Simulation summary

formula & symmetry & system & theory & volume per atom [Å3/atom] & experiment \\
\hline
monoclinic CoNi₃Si₄ & Pm, no. 6 & at 4 GPa & GFN1-xTB (tight binding) & 12.8 & - \\
CuWMoAl & F-43m & - & PBE & 14.9 & - \\
RbClF2 & R-3m & - & PBEsol+D3 & 18.9 & - \\
monoclinic Gd₂O₃ & - & - & rigid-ion Morse (force field) & 14.8 & Gd2O3 (Ia-3): volume 15.80 Å³/atom (293 K, diffraction) \\
orthorhombic Zr₃N₂O₃ & Cmc2₁, no. 36 & - & r2SCAN & 14.4 & - \\
orthorhombic NbWMo₂S₈ & Pmm2, no. 25 & uniaxial strain ∥ [010]: -2% & GFN1-xTB (tight binding) & 16.8 & - \\
rhombohedral MgPtO₂ & R3̄m, no. 166 & - & PBE & 11.1 & - \\
monoclinic HfNbV₂O₈ & C2/m, no. 12 & AFM stacking of FM (110) layers & LDA & 10.7 & - \\